r2SCAN run on B1 InN finished: volume = 12.7 Å³/atom [experiment: InN (P63mc): volume 15.39 Å³/atom (diffraction)]
r2SCAN run on orthorhombic FeCo6Ni5 [Immm, orthorhombic] finished: volume = 10.8 Å³/atom
PBEsol run on hexagonal Pt3Al2 [P6_3/mmc, hexagonal] finished: volume = 16.3 Å³/atom
r2SCAN+D4 run on Ruddlesden-Popper Rb3Cd2Cl7 finished: volume = 29.8 Å³/atom
Stillinger-Weber (force field) run on monoclinic Cd4Te2SSe [Cm, monoclinic] finished: volume = 29.9 Å³/atom
r2SCAN run on trigonal BaTiP2O8 [P-3, trigonal] finished: volume = 13.5 Å³/atom
PBEsol run on tetragonal Zr4Ti4CuAg3 [I4mm, tetragonal] finished: volume = 18.1 Å³/atom
PET-OMAD-S (machine-learned potential) run on tetragonal BaAg4Sb2 [P4_2/mnm, tetragonal] finished: volume = 23.3 Å³/atom
PBEsol run on triclinic AgAu3Sn2S4Te2 [P1, triclinic] finished: volume = 26.0 Å³/atom
HSE06 run on tetragonal FrK2NbO4 [I-42m, tetragonal] finished: volume = 22.4 Å³/atom
r2SCAN run on tetragonal Ir3CuAl4 [P4/mmm, tetragonal] finished: volume = 13.3 Å³/atom
r2SCAN run on orthorhombic Ca2CoO3 [Immm, orthorhombic] finished: volume = 12.3 Å³/atom [experiment: Ca2CoO3 (Cm): volume 19.71 Å³/atom (diffraction)]
r2SCAN run on orthorhombic AgAlO2 [Pna2_1, orthorhombic] finished: volume = 12.7 Å³/atom [experiment: volume 12.73 Å³/atom (diffraction)]
SevenNet-0 (machine-learned potential) run on rhombohedral CoRh2SeS3 [R-3m, rhombohedral] finished: volume = 17.0 Å³/atom
PBEsol run on orthorhombic Mn4Co3Ni [Fmm2, orthorhombic] finished: volume = 10.1 Å³/atom
PET-OMat-S (machine-learned potential) run on cubic Pd2P [Fm-3m, cubic] finished: volume = 15.7 Å³/atom
PET-OMat-S (machine-learned potential) run on ScCoH3 [Cmcm] finished: volume = 7.8 Å³/atom
PET-MAD-S 1.6 (machine-learned potential) run on monoclinic Ge11C [C2, monoclinic] finished: volume = 19.2 Å³/atom
PBEsol run on tetragonal Ca2CoNiO2 [I-42m, tetragonal] finished: volume = 14.1 Å³/atom
r2SCAN+rVV10 run on orthorhombic Ti2NiPd [Cmmm, orthorhombic] finished: volume = 14.1 Å³/atom
LDA run on tetragonal HfTe [P4/nmm, tetragonal] finished: volume = 22.9 Å³/atom
GFN1-xTB (tight binding) run on PtSe [P42/m] finished: volume = 19.8 Å³/atom
HSE06 run on Hf3Cr3AsP2 [P-62m] finished: volume = 14.5 Å³/atom
HSE06 run on tetragonal Ti2IrAl8 [P4/mmm, tetragonal] finished: volume = 15.9 Å³/atom
HSE06 run on tetragonal HfAg4 [I4/mmm, tetragonal] finished: volume = 18.5 Å³/atom
r2SCAN run on Sr2CaV2O7 [Amm2] finished: volume = 12.0 Å³/atom
PET-MAD-S 1.6 (machine-learned potential) run on cubic BaCd [Pm-3m, cubic] finished: volume = 37.6 Å³/atom
MACE-MPA-0 (machine-learned potential) run on Mn2Co5RhAl8 [I4/mmm] finished: volume = 12.2 Å³/atom
PET-MAD-S 1.6 (machine-learned potential) run on rhombohedral SrCu [R-3m, rhombohedral] finished: volume = 31.3 Å³/atom
r2SCAN+rVV10 run on monoclinic Hf3TiS3Se5 [Pm, monoclinic] finished: volume = 23.5 Å³/atom
r2SCAN run on orthorhombic Pb5S2SeTe2 [Imm2, orthorhombic] finished: volume = 30.5 Å³/atom
PBEsol run on Cd4ZnO5 [R3m] finished: volume = 15.2 Å³/atom